Simulation summary

* AuSSrTe$_{2}$Y (Cmcm), using the SrLaAuSTe$_{2}$ cell parameters: HSE06 calculated direct gap E$_{g}$,dir 1.611 eV
* Zn2SnSe4 (I-4), at 1.5 GPa: HSE06 calculated direct gap E$_{g}$,dir 1.796 eV
* AlN$_{6}$Sc$_{4}$Y (Pmmm): HISS calculated direct gap E$_{g}$,dir 1.771 eV
* LiGaO$_{2}$ (lithium gallium oxide) (I$\bar{4}$2d): HSE06 calculated direct gap E$_{g}$,dir 5.032 eV; vs observed: LiGaO2 (Pna21): band gap 5.6 eV (powder, optical band gap)
* PbBr$_{2}$ (lead(II) bromide) (P4$_{2}$/mnm): WC calculated direct gap E$_{g}$,dir 2.631 eV; vs observed: PbBr2 (Pnma): band gap 4.23 eV (from exciton spectrum)
* AlHPRb (P6$_{3}$mc), +1.5% (0001) biaxial strain: SCAN calculated direct gap E$_{g}$,dir 2.848 eV
* Li3Cl2At (Imm2), +2.4% biaxial strain in the (001) plane: HSE06 calculated direct gap E$_{g}$,dir 4.357 eV
* AgC$_{2}$Rb (P4/mmm), using the KAgC$_{2}$ cell parameters: HSE06 calculated direct gap E$_{g}$,dir 3.592 eV
* CdHg$_{3}$Se$_{4}$ (I$\bar{4}$2m): TASK calculated direct gap E$_{g}$,dir 0.359 eV
* N$_{5}$ScY$_{4}$ (I4/m): HSE06 calculated direct gap E$_{g}$,dir 1.565 eV
* Ba3HfZr2O9 (P-3m1), +3.38% shear strain between [0001] and [11-20]: HSE06 calculated direct gap E$_{g}$,dir 4.937 eV, total energy per atom referenced to zero strain 5.832 meV/atom, stress in shear 3.770 GPa
* In4SnO8 (C2/m): SG4 calculated direct gap E$_{g}$,dir 1.425 eV